PET-OMat-S (machine-learned potential) predicts that ScBiFe₂O₆ (scandium bismuth iron oxide) (space group #146) has a modulus of rigidity (Hill average) of 58.14 GPa, a Young's modulus E in the Hill approximation of 152.9 GPa, an elastic tensor component C11 of 262.9 GPa, an elastic tensor component C12 of 121.4 GPa, an elastic tensor component C13 of 82.02 GPa and an elastic tensor component C33 of 178.1 GPa.
GGA-PBE predicts that YIn₂GaO₆ (yttrium indium gallium oxide) (space group #146) has a modulus of rigidity (Hill average) of 57.87 GPa, a Young's modulus E in the Hill approximation of 153.5 GPa, an elastic tensor component C11 of 259.1 GPa, an elastic tensor component C12 of 137.8 GPa and an elastic tensor component C13 of 90.35 GPa.
rigid-ion Morse (force field) gives Mg₃ZnO₄ (magnesium zinc oxide) (space group #65) a modulus of rigidity (Hill average) of 103.6 GPa, a Young's modulus E in the Hill approximation of 259.1 GPa, an energy relative to the R3̄m phase of 0.45 meV/atom, a ν_VRH of 0.251, a longitudinal acoustic velocity (polycrystalline average) of 8.352 km/s and a polycrystalline shear wave velocity of 4.817 km/s.
PET-OMat-S (machine-learned potential) gives intermetallic TaNb (space group #65) a modulus of rigidity (Hill average) of 22.40 GPa, a Young's modulus E in the Hill approximation of 64.47 GPa, a ν_VRH of 0.439, a longitudinal acoustic velocity (polycrystalline average) of 4.068 km/s, a polycrystalline shear wave velocity of 1.343 km/s and a θD from the mean sound velocity of 172.6 K. Experiment gives TaNb (alloy, Im-3m) a Debye temperature of 260 K (calorimetric, low-temperature specific heat).
SevenNet-l3i5+D3(BJ) (machine-learned potential) gives Al₄Te₂SeS (space group #156) a modulus of rigidity (Hill average) of 10.87 GPa, a Young's modulus E in the Hill approximation of 28.68 GPa, an elastic tensor component C11 of 62.29 GPa, an elastic tensor component C12 of 24.67 GPa, an elastic tensor component C13 of 13.82 GPa and an elastic tensor component C33 of 29.81 GPa.
PET-MAD-S 1.6 (machine-learned potential) predicts that InBP₂ (space group #156) has a modulus of rigidity (Hill average) of 48.34 GPa, a Young's modulus E in the Hill approximation of 122.9 GPa, an elastic tensor component C11 of 135.6 GPa, an elastic tensor component C12 of 47.93 GPa, an elastic tensor component C13 of 54.13 GPa and an elastic tensor component C33 of 254.2 GPa.
PET-OMat-S (machine-learned potential) gives Sn3C2Ge (space group P63mc) a modulus of rigidity (Hill average) of 35.30 GPa, a Young's modulus E in the Hill approximation of 91.48 GPa, an elastic tensor component C11 of 114.5 GPa, an elastic tensor component C12 of 39.16 GPa, an elastic tensor component C13 of 59.82 GPa and an elastic tensor component C33 of 134.6 GPa.
EAM (force field) predicts that Fe3CoPdNi7 (space group Pmm2) has a modulus of rigidity (Hill average) of 60.55 GPa and a Young's modulus E in the Hill approximation of 160.5 GPa.
PET-OMat-S (machine-learned potential) gives ZrRuPdSi2 (space group I-4m2) a modulus of rigidity (Hill average) of 83.78 GPa, a Young's modulus E in the Hill approximation of 216.6 GPa, an elastic tensor component C11 of 267.9 GPa, an elastic tensor component C12 of 145.1 GPa, an elastic tensor component C13 of 105.8 GPa and an elastic tensor component C33 of 316.9 GPa.
r²SCAN predicts that In₄P₂AsSb (space group #38) has a modulus of rigidity (Hill average) of 28.30 GPa, a Young's modulus E in the Hill approximation of 72.85 GPa, a ν_VRH of 0.287, an estimated Vickers hardness (empirical correlation) of 4.274 GPa, a longitudinal acoustic velocity (polycrystalline average) of 4.271 km/s and a polycrystalline shear wave velocity of 2.334 km/s.
PET-OMat-S (machine-learned potential) gives TaCrN₂ (tantalum chromium nitride) (space group #123) a modulus of rigidity (Hill average) of 101.2 GPa, a Young's modulus E in the Hill approximation of 269.9 GPa, an elastic tensor component C11 of 404.4 GPa, an elastic tensor component C12 of 254.8 GPa, an elastic tensor component C13 of 129.7 GPa and an elastic tensor component C33 of 583.6 GPa.
PET-OMAD-S (machine-learned potential) predicts that Cd₂SSe (space group #115) has a modulus of rigidity (Hill average) of 15.04 GPa, a Young's modulus E in the Hill approximation of 41.35 GPa, an elastic tensor component C11 of 81.69 GPa, an elastic tensor component C12 of 34.46 GPa, an elastic tensor component C13 of 49.13 GPa and an elastic tensor component C33 of 66.32 GPa.
DFT-LDA predicts that wurtzite BeSe (space group P63mc) has a modulus of rigidity (Hill average) of 58.07 GPa, a Young's modulus E in the Hill approximation of 141.9 GPa, an elastic tensor component C11 of 166.8 GPa, an elastic tensor component C12 of 49.63 GPa and an elastic tensor component C13 of 34.03 GPa.
r2SCAN+rVV10 predicts that BaHgO₂ (barium mercury oxide) (space group #166) has a modulus of rigidity (Hill average) of 8.84 GPa, a Young's modulus E in the Hill approximation of 25.15 GPa, an elastic tensor component C11 of 64.18 GPa, an elastic tensor component C12 of 34.45 GPa and an elastic tensor component C13 of 49.09 GPa.
SevenNet-0 (machine-learned potential) predicts that Hf₃Zr₂N₅ (hafnium zirconium nitride) (space group #166) has a modulus of rigidity (Hill average) of 95.32 GPa, a Young's modulus E in the Hill approximation of 256.0 GPa, an elastic tensor component C11 of 393.2 GPa, an elastic tensor component C12 of 200.6 GPa, an elastic tensor component C13 of 223.2 GPa and an elastic tensor component C33 of 362.7 GPa.
CHGNet 0.3.0 (machine-learned potential) gives La₂O₃ (lanthanum oxide) (space group #164) (using the Gd₂O₃ cell parameters) a modulus of rigidity (Hill average) of 45.72 GPa, a Young's modulus E in the Hill approximation of 127.2 GPa, an elastic tensor component C11 of 307.6 GPa, an elastic tensor component C12 of 227.5 GPa, an elastic tensor component C13 of 168.1 GPa and an elastic tensor component C33 of 174.3 GPa.
PET-OMat-S (machine-learned potential) predicts that intermetallic PdCu₂AuSn₂ (space group #107) has a modulus of rigidity (Hill average) of 23.85 GPa, a Young's modulus E in the Hill approximation of 65.94 GPa, an elastic tensor component C11 of 117.5 GPa, an elastic tensor component C12 of 77.98 GPa, an elastic tensor component C13 of 80.94 GPa and an elastic tensor component C33 of 127.1 GPa.
SevenNet-0 (machine-learned potential) gives MgCdZn₂O₄ (magnesium cadmium zinc oxide) (space group #1) a modulus of rigidity (Hill average) of 28.75 GPa, a Young's modulus E in the Hill approximation of 79.10 GPa, a Γ-point frequency of the computational cell's topmost phonon branch of 564.8 cm-1 and a ΔE relative to the Pm configuration of -0.118 meV/atom.
SevenNet-0 (machine-learned potential) predicts that PdSb3 (space group Im-3) has a modulus of rigidity (Hill average) of 12.26 GPa, a Young's modulus E in the Hill approximation of 34.58 GPa, an elastic tensor component C11 of 87.29 GPa, an elastic tensor component C12 of 52.35 GPa, an elastic tensor component C44 of 9.65 GPa and a ν_VRH of 0.410.
MACE-MPA-0 (machine-learned potential) gives TaNb₃C₄ (tantalum niobium carbide) (space group #12) a modulus of rigidity (Hill average) of 188.2 GPa and a Young's modulus E in the Hill approximation of 478.0 GPa.
rev-vdW-DF2 predicts that rock-salt InN (space group Fm-3m) has a modulus of rigidity (Hill average) of 96.80 GPa, a Young's modulus E in the Hill approximation of 241.3 GPa, a total energy per atom referenced to the wurtzite (B4) structure of 176.1 meV/atom, a ν_VRH of 0.246, a longitudinal acoustic velocity (polycrystalline average) of 5.943 km/s and a polycrystalline shear wave velocity of 3.448 km/s.
PET-OMAD-S (machine-learned potential) predicts that Ta2V2CN3 (space group P-6m2) has a modulus of rigidity (Hill average) of 160.5 GPa, a Young's modulus E in the Hill approximation of 411.5 GPa, an elastic tensor component C11 of 493.5 GPa, an elastic tensor component C12 of 169.6 GPa, an elastic tensor component C13 of 259.4 GPa and an elastic tensor component C33 of 474.6 GPa.
PET-OMat-S (machine-learned potential) gives PtPd₃Si₄ (platinum palladium silicide) (space group #6) a modulus of rigidity (Hill average) of 59.16 GPa, a Young's modulus E in the Hill approximation of 156.9 GPa, a ν_VRH of 0.326, a longitudinal acoustic velocity (polycrystalline average) of 5.169 km/s, a polycrystalline shear wave velocity of 2.625 km/s and a θD from the mean sound velocity of 354.0 K.
GFN1-xTB (tight binding) gives lonsdaleite Ge a modulus of rigidity (Hill average) of 32.15 GPa, a Young's modulus E in the Hill approximation of 83.66 GPa, an elastic tensor component C11 of 117.2 GPa, an elastic tensor component C12 of 53.53 GPa, an elastic tensor component C13 of 39.84 GPa and an elastic tensor component C33 of 129.3 GPa. As measured, Ge (Fd-3m) has a shear modulus of 56.4 GPa (treated as isotropic solid) and a Young's modulus of 128 GPa.